Calculated properties

PBE+D3 predicts that a two-dimensional crystal of 1T-SnSe₂ (3 layers) has an ionization potential of 5.9 eV. r²SCAN predicts that the (100) Hf₃Ge₂ surface (P4/mbm) (14.2 Å film) has a work function φ of 3.9 eV. LDA gives a neutral native thallium interstitial in TlI (I4/mmm) (under +1% of biaxial strain in the (001) plane, 32-atom cell, I-rich) (remark: doubtful) a formation enthalpy of 2.5 eV. GGA-PBEsol gives the (101̄0) ZrTaC₂ surface (R3̄m) (3.7 Å film) a calculated energy gap of 0.0 eV. HSE06@PBE gives the (11-20) surface of Cd2SeTe (P3m1) (9.1 Å film) a calculated smallest direct gap of 2.102 eV. rev-vdW-DF2 gives a neutral Mo-on-Te antisite in 2H-MoTe2 (P63/mmc) (under +2% of biaxial strain in the (0001) plane, 24-atom cell) (remark: doubtful) a net spin magnetization integrated over the cell of 0.198 μ_B and a highest spin moment of any atom of 0.076 μ_B. r2SCAN+D4 predicts that a two-dimensional crystal of Sb₂Se₂Te (R3̄m) (3 layers) has an EA of 4.6 eV. LDA predicts that rock-salt MgO has an average volume per atom of 9 Å³/atom. In the lab, MgO (Fm-3m) shows a volume of 9.34 Å³/atom (296 K, diffraction). GGA-PBEsol predicts that In3GaO6 (R3) has an average volume per atom of 12 Å³/atom. PET-MAD-S 1.6 (machine-learned potential) gives the (110) Hf₂TiC₃ surface (I4/mmm) (11.3 Å film) a surface energy σ of 1.8 J m⁻². HSE gives a two-dimensional crystal of GeCrTe₃ an ionization potential of 5.2 eV. GGA-PBEsol gives Ga substituting for Sn in SnSi5C6 (P3m1) (1 in 4) (remark: doubtful) an energy of substitution of -1.3 eV. r²SCAN predicts that a two-dimensional crystal of MgTiO₃ has an EA of 1.4 eV. r²SCAN gives Cu4BrCl3 (P-43m) (remark: doubtful) a mean electronic dielectric constant ε_∞ of 4.673 and a long-wavelength refractive index n_∞ averaged over polarisation directions of 2.162. r²SCAN predicts that molybdenum-site niobium in ReMoO₆ (P4mm) (1 in 4) has an energy of substitution of -2.1 eV. r²SCAN gives the (11-20) surface of In2PAs (R3m) (10.7 Å film) an ionization potential of 5.3 eV. GGA-PBE predicts that Cd3InGaGeO8 (Cm) has a calculated energy gap of 0.5 eV. MACE-MPA-0+D3(BJ) (machine-learned potential) predicts that B₂TaNbO₈ (I4̄m2) has a heat of formation of -2.8 eV atom⁻¹. WC gives a film with its surfaces parallel to the (001) planes of VW₂ (about 13 Å thick ({110} on the underlying cubic axes), with Re for the outermost W) a calculated energy gap of 0.0 eV. r²SCAN predicts that VZrCN (P3m1) has an electronic density of states near the Fermi level (within about 0.4 eV) of 0.453 states/eV per atom, a spin polarization around the Fermi energy of 8.24 % and a highest spin moment of any atom of 0.553 μ_B. MACE-MPA-0 (machine-learned potential) predicts that ScTiAl2O6 (R3) has an average volume per atom of 10 Å³/atom. TPSS predicts that the (112̄0) In₂GaAlN₄ surface (P3m1) (8.4 Å film) has an ionization potential of 5.3 eV. r²SCAN predicts that WMoC (Pna2₁) (remark: doubtful: it includes the strain energy of another functional's geometry) has a heat of formation of -0.1 eV atom⁻¹. PET-OMat-S (machine-learned potential) gives PtCdSb₃ (I4mm) (remark: doubtful: it includes the strain energy of another functional's geometry) a heat of formation of 0.1 eV atom⁻¹.